First-principles data

Compound & Symmetry & Case & Functional & Remark & Result & measured \\
\hline
Y2Be2FeSi2O10 & P21/c & - & r2SCAN & - & average volume per atom 10.4 A^3/atom & - \\
Mg4ZnO5 & C2/m & (31-2) surface & r2SCAN & - & adsorption energy E_ads of H2O on a surface metal or metalloid cation -0.62 eV; adsorption energy E_ads of NH3 on a surface metal or metalloid cation -0.58 eV; adsorption energy difference (H2O minus NH3) at a metal or metalloid cation site -0.04 eV & - \\
K2PtSe2 & Immm & - & DD-r2SCANH with spin-orbit coupling & - & difference between the lowest direct and fundamental band gaps (E_dir − Eg) in DD-r2SCANH 0.53 eV & - \\
Zr2TiN & Immm & dilute V solute & r2SCAN & - & ΔH_sol(V) 0.39 eV; E_sol(V) at the solubility limit 0.39 eV; ΔV_rel(V) -2.6 Å^3 & - \\
LiCaN & Pnma & - & r2SCAN+rVV10 & - & magnetization M 0.00 μ_B/atom & - \\
Ba3Nd4O9 & Cc & (110) surface & r2SCAN & - & surface energy per unit area 0.88 J/m^2 & - \\
Cu3Ta22S36 & Cm & - & r2SCAN & - & mass density 7.95 g/cc; E_hull (compound itself excluded from the hull) 50 meV atom⁻¹; cohesive energy Ec 5.94 eV per atom; DOS at EF 0.28 per eV per atom & - \\
SrMg5In2 & Immm & (010) surface & r2SCAN & - & DFT-r2SCAN adsorption energy of atomic hydrogen -0.55 eV; DFT-r2SCAN adsorption energy of atomic sulfur -2.42 eV; hydrogen adsorption energy minus sulfur adsorption energy with the r2SCAN meta-GGA functional 1.87 eV & - \\
Zr4AlN2 & Cmcm & (0 2 3)-oriented surface & PBEsol & - & work function 3.45 eV & - \\
Mg2In2Te5 & C2 & - & r2SCAN+rVV10 & - & mass density 4.84 g/cc; E_hull (compound itself excluded from the hull) 21 meV atom⁻¹; cohesive energy Ec 3.06 eV per atom & - \\
Ho12Si5S28 & P1 & - & a calculation of effective masses (r2SCAN on HSE06's structure, without spin-orbit coupling) & - & m*_DOS,e 2.04 mₑ; density of states effective mass of holes mdh 5.40 mₑ; avg. mh* 3.78 mₑ; smallest splitting between the lowest and next conduction bands near the conduction band minimum 0.30 eV; m*e along the lightest axis 1.23 mₑ; maximum directional electron effective mass 4.78 mₑ & - \\
zinc pyroarsenate (Zn2As2O7) & C2/m & (1 1 0)-oriented surface & RPBE & relaxed again to a volume 9% larger than its try's & hydrogen adsorption energy calculated with the RPBE functional 0.22 eV & - \\
wurtzite-stannite copper cadmium germanium sulfide & Pmn21 & - & HSE06+D3 & - & calculated min. direct gap 1.87 eV; calculated E_gap with SO coupling 1.87 eV; mass density 4.74 g/cc; E_hull (compound itself excluded from the hull) -19 meV atom⁻¹ & band gap = 2.05 eV (orthorhombic), band gap = 2.05 eV (orthorhombic wurtzite-like, quoted from earlier experiment), density = 4.6067 g/cm³ (orthorhombic, X-ray density) \\
Al2SeO6 & P42/mnm & - & r2SCAN & - & magnetization M 0.00 μ_B/atom & - \\
WNi3 & Pmmn & (0 1 1)-oriented surface, without spin polarization & r2SCAN+rVV10 & - & surface energy per unit area 3.22 J/m^2 & - \\
HfSn2F8 & C2/m & - & r2SCAN+rVV10 & - & mass density 5.15 g/cc; E_hull (compound itself excluded from the hull) 45 meV atom⁻¹; cohesive energy Ec 5.05 eV per atom & - \\
famatinite Cu3SbS4 & - & (1 0 2)-oriented surface & r2SCAN & - & work function 5.38 eV & - \\
TiVC & I-42d & point defect O_i & r2SCAN & - & E_bind (single O interstitial) 4.31 eV; excess volume of the cell with one added O atom over the pristine cell 0.4 Å^3; change in total magnetization of the cell upon insertion of one O atom 0.00 μB & - \\
Hf2Au & I4/mmm & (1 0 3)-oriented surface & r2SCAN & - & work function 4.12 eV & - \\
InTa3O9 & P21/m & - & HSE06 & - & calculated min. direct gap 4.63 eV; mass density 8.30 g/cc; E_hull (compound itself excluded from the hull) 62 meV atom⁻¹ & - \\
rhombohedral aluminum trifluoride & - & - & HSE06 & - & calculated min. direct gap 10.71 eV & band gap = 11.0 eV (approximate value) \\
stannic selenide (SnSe2) & I-42d & - & HSE06 & - & calculated min. direct gap 2.00 eV; calculated E_gap with SO coupling 1.90 eV & SnSe2 (CdI2 type (C6), P-3m1): band gap = 1.0 eV (indirect); SnSe2 (CdI2 type, P-3m1): smallest direct gap = 1.62 eV (single crystal, 300 K, forbidden direct transitions, optical absorption edge) \\
Nd2Co13Ru4 & R3m & - & r2SCAN & - & elastic shear modulus 54 GPa; tensile modulus 145 GPa & - \\
YZn8Ti7F48 & R-3 & - & r2SCAN0 & - & calculated VBM–CBM gap 0.69 eV & - \\
Ag4Ta7VF48 & P1 & (1 0 1)-oriented surface & r2SCAN+D4 & - & surface energy per unit area 0.19 J/m^2 & - \\
Ca26Pb(O2)27 & I4/mmm & - & r2SCAN & - & E_form -2.02 eV per atom & - \\
Sc5Se6 & C2/m & compare: mixture & RPBE & - & GGA-RPBE atomic volume 22.69 A^3/atom; E_form (GGA-RPBE) -1.613 eV per atom & - \\
NaV3O7 & Pnma & - & r2SCANh & - & calculated min. direct gap 1.74 eV; mass density 3.48 g/cc; E_hull (compound itself excluded from the hull) 24 meV atom⁻¹ & - \\
Cd2Si2AsP3 & C2 & point defect Va_Cd^{0}, Cd-rich chemical potentials & r2SCAN+rVV10 & - & formation energy 2.87 eV & - \\
Ag2TiTeO6 & R3 & - & r2SCAN+rVV10 & - & elastic shear modulus 16 GPa; tensile modulus 46 GPa & - \\
Ag2Ga2Te3S & C2 & - & HSE06 & - & calculated min. direct gap 1.43 eV; calculated E_gap with SO coupling 1.29 eV & - \\
Zr4Si3Sb5 & P-42m & - & r2SCAN & - & magnetization M 0.00 μ_B/atom & - \\